Computed values

HSE06 predicts that ordered Cd0.5Zn0.5Te (space group P3m1) has a theoretical band gap of 1.64 eV. PBE0 predicts that Hf2N2S (space group P-3m1) has a theoretical band gap of 2.45 eV. Experiment gives unstrained TiO2 (anatase, I41/amd) a band gap of 3.2 eV (bulk). GW (G₀W₀@r2SCAN) predicts that TiO2 (space group I-4) (on the lattice of GeO2) has a theoretical band gap of 6.38 eV. HISS+SOC predicts that NbAu2 (space group P6/mmm) has a theoretical band gap of 0.00 eV. optB88-vdW gives ordered Hf0.5Ti0.5Sn (space group P4/mmm) a theoretical band gap of 0.00 eV. RS-DDH gives Al4InP3Se3 (space group Pmm2) (on the lattice of Al4GaP3Se3) a theoretical band gap of 1.97 eV. Experimentally, Nb2O5 (phase not stated) has a band gap of 3.4 eV (n-type). DD-r2SCANH predicts that R-diniobium pentoxide (+2% uniaxial strain along [010]) has a theoretical band gap of 4.38 eV. LDA predicts that Sc3YO6 (space group R-3) has a theoretical band gap of 4.02 eV. B1WC predicts that Pd3PtAg2S6 (space group P-3m1) (at 16 GPa) (remark: doubtful) has a theoretical band gap of 0.61 eV. HSE06 gives Ga6N2P3As (space group P3m1) (+3% biaxial strain in the (0001) plane, other dimensions held) a theoretical band gap of 0.00 eV. HSE06 gives Ag6TeSe6 (space group R-3m) a theoretical band gap of 0.00 eV. r2SCAN+SOC gives La3AuS6 (space group P-1) (-1.2% biaxial strain in the (001) plane) a theoretical band gap of 1.08 eV. PBEsol gives InZnAsO (space group R-3m) a theoretical band gap of 0.00 eV. HSEsol gives CdCu2SnTe3Se (space group Cm) a theoretical band gap of 0.67 eV. HSE06 gives SrMg5N2Sb2 (space group I4/mmm) a theoretical band gap of 0.77 eV. In experiments on Ba2V2O7 (P-1), the band gap is 3.09 eV (powder, UV-visible absorption edge). LAK gives barium divanadate (space group C2/m) a theoretical band gap of 3.78 eV. r2SCAN+D3(BJ) gives SiSSe (space group C2/m) (at 2 GPa) a theoretical band gap of 2.20 eV. HSE12s predicts that InGa3P3As (space group R3m) has a theoretical band gap of 1.17 eV. Experiment gives Zn0.5Cd0.5Se (alloy, F-43m) a band gap of 2.1 eV (experimental value quoted from Adachi's 2009 compilation). HSE06 gives ordered Zn0.5Cd0.5Se (space group P3m1) (1 + 1 superlattice) a theoretical band gap of 1.76 eV. HSE12s predicts that ordered SnPtS2Te1.5Se0.5 (space group Cm) has a theoretical band gap of 0.81 eV. HSE06 predicts that ordered Cs0.5Na0.5AuF4 (space group Imm2) has a theoretical band gap of 4.66 eV. PBEsol+DMFT gives Nb2BAs (space group P63/mmc) a theoretical band gap of 0.00 eV. HISS+SOC predicts that Ba2AuSb (space group P4/mmm) (on the lattice of Sr2AuSb) has a theoretical band gap of 0.00 eV. vdW-DF-cx gives CsRb2Au3Br6 (space group C2/m) a theoretical band gap of 3.17 eV.